Calculated properties

With GGA-PBEsol, we obtain for Cu2ZnPbS4 (space group I-4) a ΔEf of -0.39 eV/atom.
Calculations on β-silicon nitride with GGA-PBEsol (remark: doubtful: it includes the strain energy of another functional's geometry) yield a ΔEf of -1.26 eV/atom. Experiment gives it a formation enthalpy of -828 kJ/mol, or -1.226 eV/atom (powder, 298.15 K, fluorine combustion calorimetry).
With MACE-MPA-0 (machine-learned potential), we obtain for Pb4SSe2Te (space group Pmm2) a ΔEf of -0.51 eV/atom.
Calculations on LiPtGa2 (space group Fm-3m) with vdW-DF2 yield a ΔEf of -0.49 eV/atom.